Simulation summary

AgGaO2 (space group I-42d) by DFT (r2SCAN) → E_f -1.33 eV per atom
Al2MoSe4 (space group C2/c) by r2SCAN+rVV10 → volume 25.0 Å³ per atom
Zr2CrAg (space group #85) by DFT (r2SCAN) → magnetic moment per atom 0.00 Bohr magnetons per atom
Cs12TiPb5Sn3S4 (space group #1) by hybrid DFT (HSE06) → computed bandgap 1.24 eV
Sr2TiVN4 (space group #99) by PBEsol+DMFT at 600 K, paramagnetic → DMFT mass enhancement 3.55, Sommerfeld constant per formula unit calculated within DMFT 29.0 mJ/(mol K²), largest instantaneous local magnetic moment along one axis from DMFT 1.69 μB, largest long-lived local moment along one axis in paramagnetic DMFT 0.81 μB, DMFT gap in the paramagnetic phase 0.0 eV
ZrCo2Zn (space group #225), double counting: fixed, kelvin: 600 by PBEsol+DMFT at 600 K with a fixed double counting → minimum of the magnetic-ion character at the VBM and at the CBM (DMFT, 0 if gapless or if the gap is set by a wide band) 0.00 %
Nb2Cr4C3 (space group P4/nmm) by DFT (r2SCAN) → E_f -0.23 eV per atom
Ni2Co2SeS7 (space group #6) by DFT (r2SCAN) → incompressibility 102 GPa
VSi(BO3)2 (space group #148), double counting: following, bands: pbesol, kelvin: 600 by PBEsol+DMFT at 600 K, paramagnetic → largest long-lived local moment along one axis in paramagnetic DMFT 2.97 μB, largest instantaneous local magnetic moment along one axis from DMFT 3.03 μB
Ta3Fe2Si (space group P2/m) by DFT (r2SCAN) → site magnetic moment (max.) 2.41 μB, magnetisation μ0M 0.00 T, unsigned degree of spin polarisation at EF 0.00 %, energy of the lowest non-ferromagnetic order relative to the ferromagnetic state -21 meV per magnetic atom
Hf2CO2 (space group #12) by r2SCAN+rVV10 → E_f -2.54 eV per atom
YTiO3 (space group #2) by r2SCAN+U → crystallographic density Dx 4.86 g cm⁻³
NbPdZn2 (space group P4/nmm) by DFT (r2SCAN) → volume 15.1 Å³ per atom
SrCoF6 (space group #148) by DFT (r2SCAN) → crystallographic density Dx 4.56 g cm⁻³, cohesive energy per atom 4.26 eV per atom
Li3BaHoO4 (space group #7) by DFT (r2SCAN) (remark: 4f levels left out) → computed smallest direct band-gap energy Eg,dir 4.32 eV
Mg3TiO5 (space group #166) by r2SCAN+rVV10 → magnetic moment per atom 0.00 Bohr magnetons per atom
HoCrO4 (space group #14) by DFT (r2SCAN) → volume 12.0 Å³ per atom; vs experimental value: HoCrO4 (I41/amd): volume = 13.21 Å³/atom (diffraction)
Si3N4 (space group I-42m) by r2SCAN+rVV10 → magnetic moment per atom 0.00 Bohr magnetons per atom
Si3B4 (space group #1) by DFT (r2SCAN) → volume 12.8 Å³ per atom
pyrochlore Ca2Ru2O7, (111) surface by DFT (r2SCAN) (remark: may be polar) → surface formation energy 1.21 J/m2
sodalite-type MgO, spin-paired calculation by r2SCAN+U → volume 14.4 Å³ per atom; vs experimental value: MgO (Fm-3m): volume = 9.34 Å³/atom (diffraction)
Cs5KAsI3 (space group #14) by DFT (r2SCAN) → volume 51.2 Å³ per atom
CsBe(SO4)F (space group #198) by HSEsol → volume 15.3 Å³ per atom
NdPd2Sb (space group #14), spin-paired calculation by r2SCAN+rVV10 → volume 21.1 Å³ per atom